Ta4BC (I422) / PET-OMAD-S (machine-learned potential) / volume: 13.0 A^3/atom
ZrTiO4 (Cmmm) / vdW-DF / volume: 12.2 A^3/atom
Pt4GeSi3 (R3m) / DFT (PBEsol) / volume: 15.0 A^3/atom
NiAgCu4 (Cm) / DFT (PBEsol) / volume: 12.1 A^3/atom
SiO2 (I4/mmm) / DFT (PBEsol) / volume: 17.5 A^3/atom; vs observed: SiO2 (P3221): volume = 12.56 Å³/atom (diffraction)
La6AlSb (P4/mmm) / DFT (r2SCAN) / volume: 31.2 A^3/atom
AuInSeTe (P3m1), at 2 GPa / TPSS / volume: 30.0 A^3/atom
PdCoOS (R3m), (11-20) plane strained biaxially by -2% / DFT (PBE) / volume: 13.0 A^3/atom
TaNbSb2 (Cm) / DFT (PBE) / volume: 21.7 A^3/atom
WMo2S4Se2 (P3m1) / rev-vdW-DF2 / volume: 18.7 A^3/atom
SnGeSSe3 (P3m1), uniaxial strain ∥ [1-100]: +2% / r²SCAN+D3(BJ) / volume: 24.0 A^3/atom
Ir3Ge7 (Im-3m), uniaxial strain ∥ [001]: -1% / PET-MAD-S 1.6 (machine-learned potential) / volume: 16.5 A^3/atom
GeSi5N8 (Pm), uniaxial strain ∥ [010]: -1.5% / DFT (PBE) / volume: 10.9 A^3/atom
Ag2CO3 (C2/m), at p = 5 GPa / PET-OMat-S (machine-learned potential) / volume: 12.4 A^3/atom; vs observed: Ag2CO3 (P21/m) at ambient pressure: volume = 12.57 Å³/atom (diffraction)
SrSc2HfO6 (P4/mmm) / DFT (PBEsol) / volume: 12.4 A^3/atom
Cd4S3Se (P3m1) / DFT (LDA) / volume: 25.2 A^3/atom
SrTaNb2O6 (Amm2), -1% biaxial strain in the (100) plane / DFT (r2SCAN) / volume: 12.6 A^3/atom
wurtzite InP (P6_3mc) / CHGNet 0.3.0 (machine-learned potential) / volume: 26.4 A^3/atom; vs observed: InP (F-43m): volume = 25.27 Å³/atom (diffraction)
InB3N4 (P3m1) / PET-MAD-S 1.6 (machine-learned potential) / volume: 8.0 A^3/atom
BiSb3Se3Te3 (R3m), (001) plane strained biaxially by -1.5% / PET-OMAD-S+D3(BJ) (machine-learned potential) / volume: 27.3 A^3/atom
PbSi2C3 (P6_3mc), (11-20) plane strained biaxially by +1.5% / PET-OMat-S (machine-learned potential) / volume: 13.3 A^3/atom
In2GaAsSb2 (Imm2), +2.4% biaxial strain in the (010) plane / DFT (PBEsol) / volume: 31.3 A^3/atom
PbZnSSe (P3m1) / PET-MAD-S 1.6 (machine-learned potential) / volume: 28.3 A^3/atom
Ga5P3As2 (R3m) / DFT (PBE) / volume: 22.0 A^3/atom